Computed values

rock-salt ytterbium monoselenide was studied in optB88-vdW, where its elastic constant C33 equals 145 GPa, its elastic constant C44 equals 29.0 GPa and its elastic constant C66 equals 29.0 GPa.
Experiment gives CuAlTe2 (I-42d) a = 5.976, c = 11.8 Å (chalcopyrite, 298 K). CuAlTe2 (copper aluminum ditelluride) (I-42d) was studied in vdW-DF3-opt2, where its lattice constant a equals 6.053 Å and its lattice constant c equals 12.017 Å.
As measured, Cr2O3 (R-3c) has a formation enthalpy of -1140 kJ/mol, or -2.363 eV/atom. α-chromia was studied in BEEF-vdW, where its formation energy equals -2.0 eV per atom.
Ca2AlTaO6 (P21/c) was studied in LDA, where its calculated least direct gap equals 4.41 eV.
Within r2SCAN, the yttrium nickel germanide YNiGe3 (Cmmm) is found to have a cohesive energy of 4.69 eV per atom.
Experimentally, Be2SiO4 (R-3) has a volume of 8.75 Å³/atom (298 K, diffraction). Be2SiO4 (R-3) was studied in rev-vdW-DF2, where its volume equals 9 Å³ per atom.
When YAlO3 (Pnma) is measured, the bulk modulus is 192 GPa (isothermal equation of state from diffraction to 8.8 GPa). Within r2SCAN, YAlO3 (Pnma) is found to have a bulk modulus of 210 GPa.
Within RPBE, Ca4PrO(BO3)3 (Cm) (remark: of the electrons alone, at long wavelengths) is found to have a refractive index of 1.78 and a birefringence of 0.0403.